{"compound": "ZnP₂", "space_group": "I4₁22", "system": "on the lattice of CdP2", "method": "hybrid DFT (HSE06)", "calculated bandgap energy [eV]": 1.05, "expt.": "unstrained ZnP2 (black modification (type 2)): band gap = 1.6 eV (single crystal, 2 K, from C exciton series, E parallel to c)"}
{"compound": "InS", "space_group": "Pnnm", "system": "-1.5% biaxial strain in the (010) plane", "method": "hybrid DFT (HSE06)", "remark": "doubtful: the result may owe much to the strain of another method's geometry", "calculated bandgap energy [eV]": 2.00, "expt.": "unstrained InS (orthorhombic, Pnnm): band gap = 2.11 eV (single crystal, 10 K, optical absorption)"}
{"compound": "BaRuN", "space_group": "P4₂/mmc", "method": "hybrid DFT (HSE06)", "calculated bandgap energy [eV]": 0.00}
{"compound": "Ga3AsSb2", "space_group": "P63mc", "system": "on the lattice of Al3AsSb2", "method": "DFT (r2SCAN)", "calculated bandgap energy [eV]": 0.00}
{"compound": "NbW₃Al₄", "space_group": "Pm", "system": "on the lattice of Ti3NbAl4", "method": "r2SCAN+rVV10", "calculated bandgap energy [eV]": 0.00}
{"compound": "CdPbS₂", "space_group": "R3m", "method": "DFT-PBEsol", "calculated bandgap energy [eV]": 0.96}
{"compound": "ordered CdSe₀.₅Te₀.₅", "space_group": "P3m1", "method": "hybrid DFT (HSE06)", "calculated bandgap energy [eV]": 0.99}
{"compound": "SrTiO₃", "space_group": "P2₁/m", "system": "+3% uniaxial strain along [001], other dimensions held", "method": "hybrid DFT (HSE06)", "calculated bandgap energy [eV]": 5.70, "expt.": "unstrained SrTiO3 (cubic perovskite): band gap = 3.3 eV (stated as direct at zone centre)"}
{"compound": "SrAuGe₃", "space_group": "I4mm", "system": "on the lattice of SrAuSn3", "method": "HISS+SOC", "calculated bandgap energy [eV]": 0.00}
{"compound": "WMoSn", "space_group": "I4/mmm", "method": "HSE12s", "calculated bandgap energy [eV]": 0.00}
{"compound": "CaB₂GeO₆", "space_group": "R3̄", "method": "GW (G₀W₀@r2SCAN)", "calculated bandgap energy [eV]": 7.68}
{"compound": "FePd₇", "space_group": "Fm3̄m", "method": "hybrid DFT (HSE06)", "calculated bandgap energy [eV]": 0.00}
{"compound": "K2Na2MgZn3P4", "space_group": "Fmm2", "system": "+1% uniaxial strain along [100]", "method": "DD-RSH-CAM", "calculated bandgap energy [eV]": 1.81}
{"compound": "Nb₂CSb", "space_group": "P6₃/mmc", "system": "on the lattice of Hf2CSb", "method": "DFT (r2SCAN)", "calculated bandgap energy [eV]": 0.00}
{"compound": "Sc₂PbSnO₆", "space_group": "R3", "method": "HISS+SOC", "calculated bandgap energy [eV]": 3.91}
{"compound": "NiAu₂CuSn₂", "space_group": "Immm", "system": "at 8 GPa", "method": "TPSS", "calculated bandgap energy [eV]": 0.00}
{"compound": "TiTaNb₂", "space_group": "F4̄3m", "system": "on the lattice of TiTaW2", "method": "DFT-PBEsol", "calculated bandgap energy [eV]": 0.00}
{"compound": "Ca₄ZnIn", "space_group": "P4/mmm", "method": "optB88-vdW", "calculated bandgap energy [eV]": 0.00}
{"compound": "TiTa₃C₂", "space_group": "P3m1", "method": "HISS", "calculated bandgap energy [eV]": 0.00}
{"compound": "SrAlZn₂Ga", "space_group": "Imm2", "method": "DFT-PBEsol", "calculated bandgap energy [eV]": 0.00}
{"compound": "TlHfS₂Cl", "space_group": "P2₁/m", "system": "+3% uniaxial strain along [010]", "method": "GW (G₀W₀@HSE06)", "calculated bandgap energy [eV]": 2.70}
{"compound": "KAuI₂", "space_group": "C2/m", "method": "WC", "calculated bandgap energy [eV]": 2.70}
{"compound": "ScInW2O8", "space_group": "P-3m1", "system": "at 8 GPa", "method": "DFT-PBEsol", "calculated bandgap energy [eV]": 2.01}
{"compound": "La₂ScAg₃", "space_group": "P4/mmm", "system": "on the lattice of Ca2ScAg3", "method": "HSEsol", "calculated bandgap energy [eV]": 0.00}